## BaAs3 (P21/c)
r2SCAN results
formation energy: -0.77 eV atom⁻¹

## Pb3HgS3Se (R3m, no. 160)
r2SCAN results
formation energy: -0.50 eV atom⁻¹

## Pb2SnTi3O9 (Cmmm)
LDA results
formation energy: -2.73 eV atom⁻¹

## Fe3Cu (Pm-3m, no. 221)
r2SCAN results
remark: doubtful: this method may have relaxed the cell to another structure than the given one
formation energy: 0.12 eV atom⁻¹

## CoGa2 (P4/mmm, no. 123)
RPA@PBEsol results
remark: doubtful: it includes the strain energy of another functional's geometry
formation energy: -0.24 eV atom⁻¹

## BaCu2P2 (P4/nmm, no. 129)
PET-OMat-S (machine-learned potential) results
formation energy: -0.49 eV atom⁻¹

## TiAlPt10P2 (I4/mmm, no. 139)
optPBE-vdW results
formation energy: -0.60 eV atom⁻¹

## Ti2Re2S3Te5 (P3m1, no. 156)
r²SCAN+rVV10 results
formation energy: -0.46 eV atom⁻¹

## InAl6P7 (R3m, no. 160)
PBEsol results
formation energy: -0.51 eV atom⁻¹

## Sn3InN (Pm-3m, no. 221)
LDA results
remark: doubtful: it includes the strain energy of another functional's geometry
formation energy: 0.31 eV atom⁻¹

## CrMn3 (Pm-3m)
LDA results
formation energy: 0.07 eV atom⁻¹

## TaW3S7Te (P3m1)
r2SCAN results
remark: doubtful: it includes the strain energy of another functional's geometry
formation energy: -0.83 eV atom⁻¹

## CaSi2O5 (Cmcm, no. 63)
MACE-MPA-0+D3(BJ) (machine-learned potential) results
formation energy: -2.92 eV atom⁻¹
experimental value: CaSi2O5 (P-1): formation enthalpy -2483 kJ/mol (by high-temperature oxide melt calorimetry)

## HfPtTe4 (C2/m, no. 12)
HSE06+D3(BJ) results
remark: doubtful: it includes the strain energy of another functional's geometry
formation energy: -0.57 eV atom⁻¹

## Pt4NiCuGa2 (P4/mmm)
LDA results
remark: doubtful: it includes the strain energy of another functional's geometry
formation energy: -0.42 eV atom⁻¹

## Ru3NiAl4 (Cmmm)
SCAN results
remark: doubtful: it includes the strain energy of another functional's geometry
formation energy: -0.89 eV atom⁻¹

## HfCr3Al2C2 (P3m1)
PET-OMat-S (machine-learned potential) results
formation energy: -0.27 eV atom⁻¹

## In4AlP2As3 (R3m, no. 160)
LDA results
formation energy: -0.26 eV atom⁻¹

## BaCa2Sc4O9 (R-3m, no. 166)
mBEEF results
formation energy: -3.47 eV atom⁻¹

## C6H14Cl4CoP2 (P21/c)
r²SCAN+D3(BJ) results
formation energy: -0.38 eV atom⁻¹

## Au2Al2SeTe3 (C2, no. 5)
r2SCAN results
formation energy: -0.40 eV atom⁻¹

## IrAg7 (Fm-3m)
r2SCAN results
formation energy: 0.16 eV atom⁻¹

## Cr2NiGe (P4/mmm)
RPA@PBEsol results
remark: doubtful: it includes the strain energy of another functional's geometry
formation energy: -0.02 eV atom⁻¹

## barium zinc oxide (BaZnO2) (P3121, no. 152)
PBEsol+D3 results
remark: doubtful: it includes the strain energy of another functional's geometry
formation energy: -2.09 eV atom⁻¹